| Crystal | Space group | System | measured | Functional | Result |
|---|---|---|---|---|---|
| Cd₃AlGa₂Bi₃Te₃ | Cm, no. 8 | Cm atomic arrangement with 67% mixed pairs | - | r²SCAN | theoretical band-gap energy 0.00 eV |
| Sb₂CrO₂S₃ | I4/mmm, no. 139 | nonmagnetic calculation | - | HISS | DOS near E_F (about ±0.4 eV) 0.228 states/eV per atom |
| YZn₂In | Cmcm, no. 63 | - | - | r²SCAN | density ρ 6.882 g/cm^3; average nearest-neighbor distance 2.701 Å; length of lattice vector a 4.550 Å; b-axis lattice constant 10.70 Å; c lattice constant 6.634 Å; mean distance d_avg of the 11 nearest atoms from the In site 3.034 Å |
| beta-As₂Te₃ | - | under uniaxial strain of +1.6% in the [0001] direction | unstrained As2Te3 (C2/m): band gap = 1.0 eV (298 K) | HSE06+D3 | theoretical band-gap energy 0.47 eV |
| C10H4Br2N4S4 | P21/c | at 1 GPa | - | r2SCAN+D3(BJ) | direction-averaged hole mass m_h (harmonic mean) 1.105 m0 |
| TaIrCo6 | P4/mmm | - | - | PBEsol+DMFT | theoretical band-gap energy 0.00 eV |
| InGa4PAs4 | R3m | - | - | HSE06 | length of lattice vector a 4.040 Å; c lattice constant 49.69 Å; density ρ 5.138 g/cm^3; average nearest-neighbor distance 2.447 Å; shortest Ga–neighbor distance in the first coordination shell 2.370 Å; largest Ga–ligand distance in the first coordination shell 2.470 Å |
| Ti3NbRu3Co | P4mm | - | - | HSE06 | DOS near E_F (about ±0.2 eV) 0.223 states/eV per atom; spin polarisation of the electronic states near the Fermi level 11.17 %; maximum site-projected spin moment 1.921 μ_B |
| Mg₃Cd₃Se₅Te | P3m1, no. 156 | - | - | r²SCAN | theoretical min. direct gap 1.004 eV |
| W₃Ta₇ | C2/m, no. 12 | fixed Nb₃Ta₇ cell | - | r2SCAN+rVV10 | DOS near E_F (about ±0.2 eV) 0.955 states/eV per atom |
| Nb₂SiC | P6₃/mmc, no. 194 | - | - | r²SCAN | length of lattice vector a 3.227 Å; c lattice constant 12.33 Å; density ρ 6.745 g/cm^3; average nearest-neighbor distance 2.324 Å; shortest Si–neighbor distance in the first coordination shell 2.651 Å; largest Si–ligand distance in the first coordination shell 2.651 Å |
| BaBi₂Al₂O₇ | R32, no. 155 | under uniaxial strain of -3% in the [0001] direction | - | PBEsol | volume 17.2 Å3/atom |
| ZrSn₃S₅Te₃ | P3m1, no. 156 | at 1.5 GPa | - | LAK | DOS near E_F (about ±0.4 eV) 0.198 states/eV per atom |
| SbBS | R3̄m, no. 166 | fixed SbBSe cell | - | rVV10 | DOS near E_F (about ±0.2 eV) 0.158 states/eV per atom |
| Cd₃Sn₄GeO₈ | Pm, no. 6 | at 3 GPa | - | HSE06 | theoretical band-gap energy 0.51 eV |
| anticotunnite Li₂O | - | - | Li2O (Fm-3m): refractive index = 1.644 (at 589 nm, handbook value) | HSE06+BSE | E_b (lowest direct exciton) 1.050 eV; lowest bright exciton energy 6.497 eV; BSE refractive index at 589 nm 1.866 |